DFT results

According to DSH, BaSr2O3 (P-3m1) has a calculated minimum direct energy gap of 5.621 eV.
According to HSEsol, 2H-ScCuO2 (P63/mmc, no. 194) (at 2.5 GPa) has a calculated minimum direct energy gap of 3.702 eV. Experiment gives ScCuO2 (3-layer polytype, R-3m) at ambient pressure an optical gap of 3.88 eV (powder, UV-vis absorption spectra).
According to DFT (PBEsol), Rh4AgLi (Pmmm, no. 47) (under +2.4% shear between [010] and [001]) has a N(E) within ~0.2 eV of EF of 1.178 states/eV per atom, an E(ε) − E(0) of 2.501 meV/atom and a shear stress σs of 2.445 GPa.
According to SevenNet-l3i5 (machine-learned potential), CaAl2Te4 (P4/nbm, no. 125) ((001) plane strained biaxially by +1%) has an E(ε) − E(0) of 0.949 meV/atom and an average in-plane stress (σxx + σyy)/2 (tensile > 0) of 0.464 GPa.
At the EAM (force field) level, Ti5Ta (Cmmm, no. 65) shows a bulk modulus of 123 GPa.
At the DFT (LDA) level, Ti2Sn (P63/mmc) (-3% biaxial strain in the (0001) plane) shows a cell volume per atom of 16.3 Å^3/atom. As measured, unstrained Ti2Sn (P63/mmc) has a volume of 17.81 Å³/atom (diffraction).
At the r²SCAN+rVV10 level, Hf3TaC4 (Cmmm, no. 65) shows a cell volume per atom of 12.0 Å^3/atom.
At the DFT (r2SCAN) level, Hf5Cd (P4/mmm, no. 123) (+1% axial strain in the [100] direction) shows a N(E) within ~0.2 eV of EF of 1.092 states/eV per atom, an E(ε) − E(0) of 0.798 meV/atom and a uniaxial stress (tension positive) of 1.072 GPa.
At the DFT (r2SCAN) level, TlInSeCl6 (I-4, no. 82) (-1.6% axial strain in the [001] direction) shows a cell volume per atom of 26.9 Å^3/atom.
According to DFT (r2SCAN), PbSiTeO6 (P312, no. 149) has a static dielectric constant ε0 of 16.8.
According to DFT (PBEsol), Al2WMo (P4mm) has a N(E) within ~0.2 eV of EF of 0.473 states/eV per atom, a mean Fermi speed of 4.557 10⁵ m/s, a polycrystalline shear modulus in the Voigt-Reuss-Hill approximation of 110.9 GPa, an E_Hill of 277.6 GPa, an elastic stiffness coefficient c11 of 307.7 GPa and an elastic stiffness coefficient c12 of 120.5 GPa.
According to DFT (r2SCAN), L12 Ni3Fe ((001) plane strained biaxially by +2.4%) has a N(E) within ~0.2 eV of EF of 0.597 states/eV per atom, a mean Fermi speed of 3.807 10⁵ m/s, a near-EF spin polarization of -54.10 %, a largest on-site spin moment of 3.236 Bohr magnetons, an E(ε) − E(0) of 10.20 meV/atom and an average in-plane stress (σxx + σyy)/2 (tensile > 0) of 5.812 GPa. In the lab, unstrained Ni3Fe (Cu3Au type, Pm-3m) shows an ordered moment of 2.99 μB (for Fe, ordered state).
According to DFT (PBEsol), Mg2Cd2S3Se (Cm, no. 8) has a cell volume per atom of 24.5 Å^3/atom.
According to r²SCAN+D3(BJ)-ATM, RbKNb2O6 (R3m, no. 160) (remark: without LO-TO splitting) has a highest-frequency Γ mode without LO–TO splitting of 888 cm⁻¹.
According to hybrid DFT (HSE06), Ba2AlAsO6 (Fm-3m, no. 225) has an enthalpy of formation of -2.36 eV atom⁻¹.
According to MACE-MPA-0 (machine-learned potential), beta-WP2 ((100) plane strained biaxially by +1%) has an E(ε) − E(0) of 3.510 meV/atom and an average in-plane stress (σxx + σyy)/2 (tensile > 0) of 3.780 GPa.